Calculated properties

* iron diiodide (FeI2), 2D slab, isotropic in-plane strain of -1.2%: DFT-PBE density of states within about 0.2 eV of the Fermi level 1.048 states/eV per atom, spin polarisation near the Fermi level -99.82 %, largest spin moment on one atom 3.441 μB, energy relative to the unstrained cell 1.711 meV/atom, mean in-plane stress, positive in tension -0.524 N/m
* MgLaLuO4 (space group I4mm), at 9 gigapascals: DFT-PBEsol volume 11.8 Å³ per atom
* NaBe2BO3F2 (space group R32): DFT-r2SCAN (remark: doubtful: it relaxed to a cell whose proportions differ from the given one's by over 8%) volume 9.8 Å³ per atom; vs experiment: NaBe2BO3F2 (C2): volume 10.66 Å³/atom (diffraction)
* beta-CoGa, -3.6% [110] uniaxial strain, lateral dimensions fixed: DFT-PBE (remark: doubtful) energy relative to the unstrained cell 15.95 meV/atom
* Ge2InGaTe5 (space group P3m1), at 2 gigapascals: DFT (LDA) volume 25.7 Å³ per atom
* ReSTe (space group P63mc), with the lattice vectors of WSTe: DFT-PBEsol density of states within about 0.2 eV of the Fermi level 0.794 states/eV per atom
* CuPt-ordered Ga2PAs, (11-20) in-plane biaxial strain of +1.5%: PET-OMat-S (machine-learned potential) energy relative to the unstrained cell 4.648 meV/atom, mean in-plane stress, positive in tension 2.166 GPa
* AlGa2P3O12 (space group C2), +3% [010] uniaxial strain, lateral dimensions fixed: HSE06@PBE theoretical smallest direct gap 6.576 eV